Computed values

When AgGaTe2 (P-4m2) is calculated with DFT (r2SCAN), the mean atomic volume is 30.7 Å³ per atom. In experiments on AgGaTe2 (I-42d), the volume is 29.51 Å³/atom (diffraction).